DFT results

[r2SCAN+rVV10] Ca2AuSb (I41/amd): volume per atom = 30.1 Å³ per atom
[r2SCAN] YBeB4 (Cmmm): volume per atom = 9.4 Å³ per atom
[HSEsol] CsAgTe (Cmcm): volume per atom = 41.3 Å³ per atom
[r2SCAN] HfIr2B2 (Cc): volume per atom = 12.0 Å³ per atom
[r2SCAN] Pd2Sn (I4/mmm), without spin polarization: volume per atom = 16.8 Å³ per atom
[r2SCAN] Lu2CuNbO6 (Pnnm): volume per atom = 12.9 Å³ per atom
[r2SCAN] Cs2KCd3P3 (P63/mcm): volume per atom = 31.5 Å³ per atom
[r2SCAN] Ba2FeMoO6 (Cmcm): volume per atom = 13.2 Å³ per atom [experiment: Ba2FeMoO6 (Fm-3m): volume 13.13 Å³/atom (diffraction)]
[r2SCAN+rVV10] K2TcI6 (P21/c): volume per atom = 38.2 Å³ per atom [experiment: volume 38.60 Å³/atom (diffraction)]
[r2SCAN+U] MnTaO3F (P21): volume per atom = 12.2 Å³ per atom
[r2SCAN] KTlSeO3 (P-3): volume per atom = 20.0 Å³ per atom
[r2SCAN+U] GdCrO3 (Cmcm): volume per atom = 11.1 Å³ per atom [experiment: GdCrO3 (Pnma): volume 11.13 Å³/atom (diffraction)]